{"compound": "InGaN2", "space_group": "P3m1", "method": "LDA", "calculated lowest direct band-gap energy E_dir [eV]": 0.356, "measured": "In0.5Ga0.5N (alloy, wurtzite, P63mc): band gap = 1.75 eV (film, 295 K, optical absorption)"}
{"compound": "TiGeSi2O8", "space_group": "Immm", "method": "HSE06", "calculated lowest direct band-gap energy E_dir [eV]": 3.431}
{"compound": "MgZn3O4", "space_group": "I-42m", "system": "+3% biaxial strain in the (100) plane", "method": "PBE", "calculated lowest direct band-gap energy E_dir [eV]": 1.162, "measured": "Mg0.25Zn0.75O (alloy, wurtzite, P63mc): band gap = 3.8 eV (film, 300 K, optical absorption)"}
{"compound": "Cd4S3Se", "space_group": "P-43m", "method": "GLLB-SC", "calculated lowest direct band-gap energy E_dir [eV]": 1.945}
{"compound": "w-BN", "space_group": "P63mc", "system": "-2.25% biaxial strain in the (0001) plane", "method": "PW91", "calculated lowest direct band-gap energy E_dir [eV]": 8.109, "measured": "BN (hexagonal (layered), P63/mmc): smallest direct gap = 6.42 eV (film, 300 K, photocurrent excitation spectroscopy)"}
{"compound": "Pt2S3Se", "space_group": "P3m1", "method": "HSEsol", "calculated lowest direct band-gap energy E_dir [eV]": 1.146}
{"compound": "ZnGa6SiN8", "space_group": "P-42m", "system": "sheared by +2.4% between the [110] and [001] axes", "method": "HSE06@PBE", "calculated lowest direct band-gap energy E_dir [eV]": 3.091}
{"compound": "LaBiAl2O6", "space_group": "R32", "method": "HSE06@PBE", "calculated lowest direct band-gap energy E_dir [eV]": 3.946}